MACE-MPA-0 (machine-learned potential) run on ordered Sn0.5Ge0.5 (No. 186) finished: E − E(I-4m2) = -139.8 meV/atom
LDA run on ZrMoS4 (No. 187) finished: volume per atom = 19 Å³/atom
PBEsol run on CuInNF (No. 156) finished: formation enthalpy = -0.5 eV atom⁻¹
PBEsol run on B2 NiMn (No. 221) finished: magnetic moment = 2.2 μB/atom
HSE06@PBE run on BaMg2Bi2 (No. 164) finished: calculated minimum direct band gap = 1.003 eV
PBEsol run on ε-niobium nitride, initial space group P63/mmc finished: formation enthalpy = -1.4 eV atom⁻¹ [lab value: NbN (phase not stated): formation enthalpy -235.1 kJ/mol (298 K)]
LDA run on Cu2In2HfSnO8 (No. 44) finished: magnetic moment = 0.0 μB/atom
PET-OMat-S (machine-learned potential) run on bcc silver finished: volume per atom = 18 Å³/atom [lab value: Ag (Fm-3m): volume 16.87 Å³/atom (diffraction)]
PBEsol run on PtNi3Ge4 (No. 6), +0.75% (100) biaxial strain finished: density of states within about 0.2 eV of the Fermi energy = 0.332 states/eV per atom, average of the two in-plane principal stresses (tension taken as positive) = 1.574 GPa
PET-MAD-S 1.6 (machine-learned potential) run on WS2 (Fd-3m) finished: bulk modulus B = 90 GPa [lab value: WS2 (P63/mmc): bulk modulus 61 GPa]
PET-MAD-S 1.6 (machine-learned potential) run on MoW2N3 (No. 190), -1% (11-20) biaxial strain finished: total energy per atom referenced to zero strain = 4.016 meV/atom, average of the two in-plane principal stresses (tension taken as positive) = -6.263 GPa
PW91 run on Hf4Nb2CN5 (P-3m1) finished: formation enthalpy = -1.6 eV atom⁻¹